* AlBN₂ in P3m1, trigonal, uniaxial strain ∥ [11-20]: -2%: PET-MAD-S 1.6 (machine-learned potential) volume 8.1 Å³/atom
* In3GaS6 in R3: MACE-MPA-0 (machine-learned potential) volume 21.6 Å³/atom
* Hf2VTaSi4 in Pmmm: PBE formation energy -0.31 eV/atom
* Cd₅Sn in R32, rhombohedral, -1% (0001) biaxial strain: PBE density of states within about 0.2 eV of the Fermi level 0.411 states/eV per atom, mean in-plane stress, positive in tension -0.971 GPa
* S₃W in P4/ncc, tetragonal: revTPSS hole mass (harmonic mean over directions) 0.954 m_e
* LiCd5O3F5 in R3m, +1% biaxial strain in the (0001) plane, other dimensions held: PBEsol mean distance to the nearest neighbour 2.165 Å, shortest distance from O to its first shell of neighbours 2.146 Å, longest distance from O to its first shell of neighbours 2.253 Å
* antiperovskite InNSc₃, +0.5% (001) biaxial strain: PBEsol volume 17.4 Å³/atom; vs experimental value: unstrained InNSc3 (Pm-3m): volume = 17.60 Å³/atom (diffraction)
* zinc-blende AlAs in F-43m, +2.4% uniaxial strain along [001]: PBE hole mass (harmonic mean over directions) 0.225 m_e, energy relative to the unstrained cell 3.100 meV/atom, uniaxial stress, positive in tension 1.823 GPa
* Ga₂Pd₂Sm in I4/mmm, tetragonal, -1% (110) biaxial strain: LDA strain normal to the (110) plane 1.477 %
* C₅Hf₄W in R-3m, rhombohedral, +0.5% (0001) biaxial strain: PBE density of states within about 0.2 eV of the Fermi level 0.197 states/eV per atom
* InO₇Si₂Y in C2, monoclinic, uniaxial strain ∥ [001]: -3%: HSE06@PBE theoretical smallest direct gap 5.217 eV
* Co₂In₉K in P6/mmm, hexagonal, 0.5 GPa: vdW-DF density of states within about 0.4 eV of the Fermi level 0.471 states/eV per atom